Calculated properties

When high-pressure clinoenstatite (magnesium metasilicate) in No. 15 (at 4 GPa) is calculated with HSE (remark: without LO-TO splitting), the highest-frequency Γ mode without LO–TO splitting is 1097 cm^-1. Experiment gives MgSiO3 (R-3) at ambient pressure a highest zone-centre phonon of 802 cm⁻¹ (powder, 293 K, Raman spectroscopy).

We ran DFT-LDA on BiSbAlS4Br in Cm (-1.6% biaxial strain in the (001) plane) and found that its E<sub>strained</sub> − E<sub>unstrained</sub> is 3.556 meV atom⁻¹ and its ⟨σ<sub>∥</sub>⟩ (tension positive) is -1.556 GPa.

When orthorhombic SnMn2YSi in Cmcm, #63 is calculated with r²SCAN, the E<sub>form</sub> is -0.45 eV per atom.

We ran MACE-MPA-0 (machine-learned potential) on Zr<sub>2</sub>CoAl<sub>8</sub> in No. 123 and found that its single-crystal elastic constant C44 is 89.82 GPa, its Poisson's ratio (Voigt–Reuss–Hill average) is 0.232, its v<sub>L</sub> (polycrystal) is 7.322 km s⁻¹, its isotropic aggregate V<sub>S</sub> is 4.325 km s⁻¹ and its Debye temperature Θ<sub>D</sub> from the average sound velocity is 562.0 K.

We ran r²SCAN on hexagonal perovskite barium nickelate (-1% uniaxial strain along [0001]) and found that its mean atomic volume is 13.1 Å3/atom. Measurements on unstrained BaNiO3 (P63/mmc) find a volume of 13.20 Å³/atom (diffraction).

When HgInAt<sub>4</sub> in No. 82 is calculated with GGA-PBEsol, the E<sub>form</sub> is -0.36 eV per atom.

When CaAg<sub>5</sub> in No. 216 is calculated with SCAN, the density of states within about 0.2 eV of the Fermi energy is 0.414 states/eV per atom.

We ran r2SCAN+rVV10 on PdNiSn in No. 129 and found that its E<sub>form</sub> is -0.31 eV per atom.

We ran rev-vdW-DF2 on H2Pb2SOI2 in Cm and found that its mean atomic volume is 24.7 Å3/atom.

We ran r²SCAN on GdAlTe<sub>2</sub> in No. 1 and found that its maximum zone-centre phonon frequency ω<sub>max</sub> of the modelled cell is 294.9 cm^-1 and its max. atomic spin moment m<sub>s</sub> is 7.090 μB.

When OsAgO<sub>4</sub> in No. 82 is calculated with optB86b-vdW, the density of states within about 0.2 eV of the Fermi energy is 0.804 states/eV per atom, the spin polarization near the Fermi level is 39.50 % and the max. atomic spin moment m<sub>s</sub> is 0.347 μB.

We ran r2SCAN-L on IrAu<sub>3</sub> in No. 221 (remark: doubtful) and found that its density of states within about 0.2 eV of the Fermi energy is 0.890 states/eV per atom.